DFT results

PBE run on Ba3HfTi2O9 (P4/mmm), under an applied pressure of 3 GPa finished: conduction-band effective mass = 0.63 m₀
PBEsol run on Pb2HfNbO6 (P4/mmm), -1% uniaxial strain along [001] (remark: doubtful) finished: DOS(EF) = 0.422 states/eV per atom
rVV10 run on Ge4SSe3 (Pm), uniaxial strain ε = +1.2% along [100] finished: softest optical mode frequency at q = 0 (negative if unstable) = 28.71 cm⁻¹
vdW-DF2 run on KAlNb2O6 (P4/mmm) (remark: doubtful: it includes the strain energy of another functional's geometry) finished: E_form = -2.57 eV atom⁻¹
TPSS run on B1 hafnium mononitride finished: atomic volume = 11.6 Å³ per atom; vs expt.: volume 11.53 Å³/atom (diffraction)
PBE run on Cr2Zn9Si3 (P-3m1) finished: E_form = 0.04 eV atom⁻¹
WC run on NaGe2 (P-3m1) (remark: without LO-TO splitting) finished: ω_max(Γ) = 241 cm⁻¹
PBE+rVV10L run on Nb4CN3 (Cm) (remark: doubtful: it includes the strain energy of another functional's geometry) finished: energy difference ΔE with respect to the Cmm2 ordered configuration = -0.981 meV/atom
TPSS run on SnGeO4 (Cmmm), +1% (001) biaxial strain (remark: without LO-TO splitting) finished: ω_max(Γ) = 762 cm⁻¹
rigid-ion Morse (force field) run on ZrSi3O8 (P3), +1.6% strain along [0001], no Poisson relaxation finished: strain energy per atom = 2.683 meV/atom, uniaxial normal stress (compression negative) = 2.851 GPa
PET-OMAD-S (machine-learned potential) run on Zr3Nb2Al3 (P63/mcm) finished: incompressibility = 111 GPa
MACE-MPA-0 (machine-learned potential) run on GdYO2 (R3m) finished: atomic volume = 19.2 Å³ per atom
r2SCAN run on β-CoGa finished: density of states N(E) averaged over approximately EF ± 0.2 eV = 0.529 states/eV per atom, average Fermi velocity = 2.794 10⁵ m/s
LDA run on PbMgSeTe (P3m1) finished: calculated minimum direct energy gap = 1.212 eV
rVV10+U run on BiPCr2O6 (R3) (remark: not the ground state) finished: calculated band gap = 1.36 eV
PBE+D3(BJ) run on Hf5S6Se4 (P3m1), +2% (0001) biaxial strain finished: atomic volume = 23.3 Å³ per atom
rSCAN run on rutile HfO2 (P42/mnm), +1.6% biaxial strain in the (001) plane, other dimensions held finished: conduction-band effective mass = 0.76 m₀
GFN1-xTB (tight binding) run on WMo3S5Se3 (Cm) finished: hole effective mass mh* harmonically averaged over directions = 1.427 m₀
r2SCAN run on Pb3Si5 (C222) finished: atomic volume = 22.1 Å³ per atom
PBEsol run on In2GeSiO7 (Cm), uniaxial strain ε = -1% along [100] finished: longest center-to-vertex distance in the In coordination polyhedron = 2.249 Å, avg. transverse strain εT = 0.331 %
PET-OMat-S (machine-learned potential) run on Ca2FeCoO6 (Fm-3m) finished: softest optical mode frequency at q = 0 (negative if unstable) = -186.0 cm⁻¹
RPBE run on MoCr3O8 (Pm) finished: total magnetic moment per atom = 0.61 μ_B/atom
PBE+D3(BJ) run on MoSSe (P-3m1) finished: GH = 42.63 GPa, E_Hill = 102.8 GPa, single-crystal elastic constant C11 = 206.9 GPa, single-crystal elastic constant C12 = 46.95 GPa, single-crystal elastic constant C13 = 11.94 GPa
TASK run on Ge2InSbTe5 (Cm), +4.5% biaxial strain in the (100) plane finished: conduction-band effective mass = 0.16 m₀